FeNi4Zn2Sn in P4/mmm was studied in r²SCAN (remark: not the ground state), where its DOS within ~0.2 eV of EF equals 0.549 states/eV per atom, its spin polarization P close to the Fermi level equals -35.99 % and its largest on-site spin moment equals 3.208 μ_B.
Within rev-vdW-DF2, orthorhombic Ge1 Se2 Sn1 in Pmc21, No. 26 is found to have a total energy with respect to the P21/c-ordered phase of 2.229 meV per atom.
Within r²SCAN, Y2BiO2 in I4/mmm (at 5 GPa) is found to have a mean atomic volume of 19 A^3/atom.
monoclinic C1 Fe2 Sc2 Sn2 in C2/m, No. 12 (ferromagnetic order) was studied in LAK, where its computed E_gap equals 0.0 eV.
Within revPBE0, cubic Ga1 H6 Y1 in Fm-3m, No. 225 is found to have a mean atomic volume of 14 A^3/atom.
Within r²SCAN, orthorhombic Co3 Fe1 Mn1 Ni3 in Cccm, No. 66 (+2% isotropic strain within the (001) plane) is found to have a DOS within ~0.4 eV of EF of 0.714 states/eV per atom, a spin polarization P close to the Fermi level of -58.92 %, a largest on-site spin moment of 3.542 μ_B, an elastic strain energy of 4.533 meV per atom and an average in-plane normal stress (+ tensile, − compressive) of 2.726 GPa.
Within r²SCAN, rhombohedral Ge5 Si5 Sn4 in R3m, No. 160 (+2% isotropic strain within the (0001) plane) is found to have an elastic strain energy of 8.956 meV per atom and an average in-plane normal stress (+ tensile, − compressive) of 2.865 GPa.
Within HSE, orthorhombic Cu1 O6 Ta2 in Cmmm, No. 65 is found to have a largest on-site spin moment of 0.771 μ_B.
Within MACE-MPA-0 (machine-learned potential), Cu10AlCo in P-62m is found to have a ΔEf of 0.0 eV atom⁻¹.
Within r²SCAN, orthorhombic Ge2 Mg1 O5 in Cmcm, No. 63 is found to have a ΔEf of -2.1 eV atom⁻¹.
SrTlO6Cl in P312 was studied in r²SCAN, where its bulk modulus K equals 89 GPa.
Within PET-OMat-S+D3(BJ) (machine-learned potential), trigonal Pt3 Si3 Ti2 Zr1 in P3m1, No. 156 (-1% isotropic strain within the (0001) plane) is found to have an elastic strain energy of 3.305 meV per atom and an average in-plane normal stress (+ tensile, − compressive) of -3.132 GPa.
Within HSE, Mg4WTe3O16 in C2 (-3% biaxial strain in the (001) plane, other dimensions held) is found to have a mean nearest-neighbor separation of 1.879 Å, a shortest center-to-vertex distance in the Te coordination polyhedron of 1.817 Å and a largest Te–ligand distance in the first coordination shell of 1.992 Å.
Within PET-MAD-S 1.6+D3(BJ) (machine-learned potential), NaHgPS4 in I-4 is found to have a C11 of 31.94 GPa, a C12 of 27.61 GPa, a C13 of 24.80 GPa, a C33 of 28.28 GPa and a C44 of -17.04 GPa.
Within TM, Heusler MnCo2Ge (-2% isotropic strain within the (111) plane) is found to have a total magnetic moment per atom of 1.2 μB per atom. Experimentally, unstrained MnCo2Ge (Fm-3m) has a saturation moment per atom of 1.278 μB (saturation magnetisation).
Within PET-OMAD-S (machine-learned potential), orthorhombic Be3 Cd1 S3 Se1 in Pmm2, No. 25 is found to have a lowest zone-center optical phonon frequency (negative if imaginary) of 67.76 1/cm.
trigonal Ca2 Sr1 Te3 in P-3m1, No. 164 was studied in HSE12s, where its computed Eg (direct) equals 3.342 eV and its optical transition energy (median) equals 5.810 eV.
Within r²SCAN, monoclinic Ir1 Mo8 Nb4 Rh3 in Cm, No. 8 is found to have a mean atomic volume of 16 A^3/atom.
tetragonal Sn3 U1 in P4/mmm, No. 123 was studied in GGA-PBEsol, where its DOS within ~0.4 eV of EF equals 1.616 states/eV per atom, its ω_max(Γ) of the simulation cell equals 157.7 1/cm and its largest on-site spin moment equals 1.850 μ_B.
Within HSEsol, rhombohedral Al2 Mg1 O4 in R3m, No. 160 (uniaxial strain ε = -2.4% along [11-20]) is found to have a computed Eg (direct) of 6.709 eV, an elastic strain energy of 5.130 meV per atom and a σ (uniaxial, tension positive) of -7.494 GPa.
NaHf2Cl6 in P-31m was studied in r²SCAN, where its mean atomic volume equals 24 A^3/atom.
monoclinic Ag4 Cd2 O1 S1 Sn2 Te6 in Cm, No. 8 was studied in MACE-MPA-0 (machine-learned potential), where its ΔEf equals -0.3 eV atom⁻¹.
PdNi2AuIn6 in Pm was studied in r²SCAN, where its ΔEf equals -0.3 eV atom⁻¹.
trigonal Bi4 Se7 Si1 in P-3m1, No. 164 was studied in rVV10, where its lowest zone-center optical phonon frequency (negative if imaginary) equals -85.07 1/cm.
rhombohedral Cu1 Pd3 Sb6 Sn2 in R-3, No. 148 was studied in AM05, where its computed E_gap equals 0.0 eV.
Within SevenNet-l3i5+D3(BJ) (machine-learned potential), trigonal Br7 Nb3 Te1 in P3m1, No. 156 is found to have a lowest zone-center optical phonon frequency (negative if imaginary) of 59.16 1/cm.
Within PBEsol+DMFT, CaFeOTe in P21/m (-1% biaxial strain in the (001) plane) is found to have a computed E_gap of 1.7 eV.
ScHfN in P-6m2 was studied in PET-MAD-S 1.6 (machine-learned potential), where its Voigt–Reuss–Hill shear modulus equals 96.80 GPa, its Young's modulus (Voigt–Reuss–Hill average) equals 231.2 GPa, its C11 equals 302.4 GPa, its C12 equals 68.23 GPa, its C13 equals 36.22 GPa and its C33 equals 255.7 GPa.
Mg4Au3In in R-3m was studied in mBEEF, where its ΔEf equals -0.6 eV atom⁻¹.
α-SnS in Pnma (+1.6% biaxial strain in the (001) plane) was studied in GGA-PBEsol (remark: doubtful: it relaxed to a cell whose proportions differ from the given one's by over 8%), where its CBM effective mass equals 0.20 m_0. Experimentally, unstrained SnS (Pnma) has an electron mass of 0.45 m_e (density-of-states, approximate).
Within PET-MAD-S 1.6 (machine-learned potential), rhombohedral Mg2 S1 Te4 Zn3 in R3m, No. 160 is found to have a mean atomic volume of 29 A^3/atom.
Within r²SCAN, rhombohedral Ag1 Al4 Ni2 in R3m, No. 160 is found to have a DOS within ~0.2 eV of EF of 0.406 states/eV per atom.